{"formula": "HfCo₂B₂", "sg": "#139", "xc": "DFT (r2SCAN)", "a [angstrom]": 3.437, "c-axis lattice parameter [angstrom]": 8.468, "D_calc [g/cm³]": 10.56, "⟨dNN⟩ [angstrom]": 2.136}
{"formula": "RuRh", "sg": "#187", "xc": "DFT (PBEsol)", "stiffness matrix element C13 [GPa]": 194.4, "stiffness matrix element C33 [GPa]": 618.8, "stiffness matrix element C44 [GPa]": 119.8, "Hill-averaged Poisson ratio": 0.290, "polycrystalline P-wave velocity [km s⁻¹]": 6.511, "polycrystalline transverse sound velocity [km s⁻¹]": 3.540}
{"formula": "ordered MgSe₀.₅S₀.₅", "sg": "#156", "case": "periodic 2/2 multilayer", "xc": "PET-OMAD-S (machine-learned potential)", "mean κ_lat (T = 300 K) [W/(m·K)]": 8.372, "lattice contribution to the thermal conductivity normal to the c axis at room temperature [W/(m·K)]": 10.13, "c-axis phonon thermal conductivity κph at room temperature [W/(m·K)]": 4.849, "average lattice thermal conductivity of the isotopically pure crystal at room temperature [W/(m·K)]": 8.679}
{"formula": "MoPd4", "sg": "I4/m", "xc": "SevenNet-l3i5 (machine-learned potential)", "bulk elastic modulus [GPa]": 175}
{"formula": "BaAg2HfSe2S2", "sg": "C2", "xc": "DFT (r2SCAN)", "mean high-frequency relative permittivity": 6.188, "mean long-wavelength refractive index": 2.488}
{"formula": "CsAgO2", "sg": "C2/c", "xc": "HSEsol+SOC", "computed VBM–CBM gap [eV]": 2.99}
{"formula": "HfFe₅", "sg": "#216", "xc": "r2SCAN+rVV10", "average DOS within approximately ±0.2 eV of the Fermi level [states/eV per atom]": 0.367, "spin polarization around the Fermi energy [%]": -28.47, "maximum spin magnetic moment on a single atom [μ_B]": 3.033}
{"formula": "CaGa₃Al₄", "sg": "#123", "xc": "HSE12", "remark": "without LO-TO splitting", "highest optical phonon frequency at Γ [cm^-1]": 325}
{"formula": "ordered YAgSe₀.₅S₁.₅", "sg": "#8", "xc": "MVS", "computed VBM–CBM gap [eV]": 2.55}
{"formula": "RbPdO₆Br", "sg": "#149", "xc": "r2SCAN+D3(BJ)-ATM", "CBM effective mass [m_e]": 1.89}
{"formula": "beta-TiBr₃", "sg": "#193", "case": "at a pressure of 3 GPa", "xc": "optB86b-vdW", "computed VBM–CBM gap [eV]": 0.00}
{"formula": "InPd₂Cu", "sg": "#225", "xc": "MACE-MPA-0 (machine-learned potential)", "lowest zone-center optical phonon frequency (negative if imaginary) [cm^-1]": 113.8}
{"formula": "PdSi2", "sg": "Fm-3m", "xc": "PET-OMat-S (machine-learned potential)", "lowest zone-center optical phonon frequency (negative if imaginary) [cm^-1]": 235.8}
{"formula": "Pb3SiO6", "sg": "R-3", "xc": "DFT (PBEsol)", "remark": "doubtful", "mean high-frequency relative permittivity": 9.142, "mean long-wavelength refractive index": 3.024}
{"formula": "ordered InP₀.₈Sb₀.₂", "sg": "#8", "xc": "r2SCAN+SOC", "remark": "doubtful: it includes the strain energy of another functional's geometry", "enthalpy of formation [eV per atom]": -0.33}
{"formula": "TaGe₂", "sg": "#70", "xc": "HSEsol", "computed VBM–CBM gap [eV]": 0.00, "observed": "TaGe2 (phase not stated): band gap 0 eV (metallic, no gap)"}
{"formula": "Cu₂TiSnO₆", "sg": "#25", "xc": "HSE06+D3(BJ)", "remark": "not the ground state", "mean atomic volume [Å³ per atom]": 11.6}
{"formula": "CdHg2Zn3S6", "sg": "P3m1", "xc": "Stillinger-Weber (force field)", "modulus of rigidity (Hill average) [GPa]": 31.38, "polycrystalline Young's modulus (Hill) [GPa]": 83.65, "stiffness matrix element C11 [GPa]": 133.2, "stiffness matrix element C12 [GPa]": 60.91, "stiffness matrix element C13 [GPa]": 58.12, "stiffness matrix element C33 [GPa]": 129.7}
{"formula": "ordered In₀.₇₅Al₀.₂₅As₀.₅P₀.₅", "sg": "#25", "xc": "DFT (PBEsol)", "highest Gamma-point phonon wavenumber of the calculated cell [cm^-1]": 392.8, "enthalpy of mixing ΔH_mix from the Pmm2 end members In₃AlP₄ and In₃AlAs₄ [meV per atom]": 4.690}
{"formula": "MnHfH₆", "sg": "#166", "xc": "WC", "remark": "doubtful: it includes the strain energy of another functional's geometry", "enthalpy of formation [eV per atom]": -0.18}
{"formula": "NbAs₂", "sg": "#12", "xc": "DFT (PBEsol)", "lowest zone-center optical phonon frequency (negative if imaginary) [cm^-1]": 131.5}
{"formula": "Hf4NiSi", "sg": "I422", "xc": "MACE-MPA-0 (machine-learned potential)", "mean atomic volume [Å³ per atom]": 18.4}
{"formula": "epsilon1-Cu₃Ge", "xc": "DFT-LDA", "average DOS within approximately ±0.2 eV of the Fermi level [states/eV per atom]": 0.276}
{"formula": "ordered In₀.₄Ga₀.₆As", "sg": "#119", "xc": "DFT (PBEsol)", "remark": "without LO-TO splitting", "highest optical phonon frequency at Γ [cm^-1]": 260, "observed": "In0.4Ga0.6As (alloy, F-43m): highest zone-centre phonon 260 cm⁻¹ (far-infrared reflectivity)"}
{"formula": "ordered InP₀.₂₅As₀.₇₅", "sg": "#121", "xc": "AK13", "CBM effective mass [m_e]": 0.07}
{"formula": "InGaNAs", "sg": "#6", "xc": "DFT (r2SCAN)", "mean bond length between the N site and its 4 nearest neighbours [angstrom]": 2.184}
{"formula": "SrAg₂In", "sg": "#216", "xc": "DFT-LDA", "enthalpy of formation [eV per atom]": -0.14}
{"formula": "WC-type MoP", "case": "+1.6% uniaxial strain parallel to [1-100]", "xc": "PET-MAD-S 1.6 (machine-learned potential)", "energy relative to the unstrained structure [meV per atom]": 3.469, "uniaxial stress σ (positive in tension) [GPa]": 4.700}
{"formula": "Tl₂MgF₄", "sg": "#139", "xc": "hybrid DFT (HSE06)", "computed Eg^dir [eV]": 4.813}
{"formula": "KLiBeTe₂", "sg": "#156", "xc": "vdW-DF3-opt2", "θD from elastic constants [K]": 222.8}
{"formula": "Sc4Co", "sg": "I4/m", "case": "+0.5% biaxial strain in the (100) plane", "xc": "DFT (PBEsol)", "lowest zone-center optical phonon frequency (negative if imaginary) [cm^-1]": 83.80}
{"formula": "Ta₃AlC₂ MAX phase", "case": "+1% uniaxial strain parallel to [1-100]", "xc": "PET-OMAD-S (machine-learned potential)", "lowest zone-center optical phonon frequency (negative if imaginary) [cm^-1]": 48.14}